Formula & Symmetry & observed & Theory & Volume per atom [Å³ per atom] \\
\hline
Ba2(C3O3N3)(OCN) & P-1 & volume 13.70 Å³/atom (293 K, diffraction) & r²SCAN & 13.8 \\
BaCdPF & P4/nmm & - & r²SCAN & 22.5 \\
TaSe2 & P-6m2 & TaSe2 (P63/mmc): volume 21.58 Å³/atom (diffraction) & r²SCAN+rVV10 & 22.3 \\
V2Gd2O7 & P-1 & - & r²SCAN+U & 13.0 \\
Ti2OF5 & Imm2 & - & r²SCAN+U & 14.1 \\
Ru2ScSr6O12 & C2/m & - & r²SCAN & 14.1 \\
Cu2Na2Si4O11 & P-1 & volume 13.62 Å³/atom (298 K, diffraction) & r²SCAN & 13.8 \\
RbVBr3 & P63/mmc & volume 29.85 Å³/atom (diffraction) & r²SCAN+U+rVV10 & 29.6 \\
Nowotny–Juza CdLiAs & - & - & r²SCAN & 20.6 \\
NiNaAsO4 & R-3 & - & r²SCAN+U & 13.4 \\
YK2F5 & Pnma & volume 16.20 Å³/atom (293 K, diffraction) & r²SCAN & 15.9 \\
LaBS3 & Pna21 & - & r²SCAN & 21.3 \\
Zr5Ge4 & P41212 & - & r²SCAN & 19.3 \\
Sr2InReO6 & P21/c & - & r²SCAN & 13.2 \\
BeZnTe2 & Pmn21 & - & r²SCAN+rVV10 & 25.1 \\
brezinaite (Cr3S4) & C2/m & volume 15.71 Å³/atom (diffraction) & r²SCAN & 16.7 \\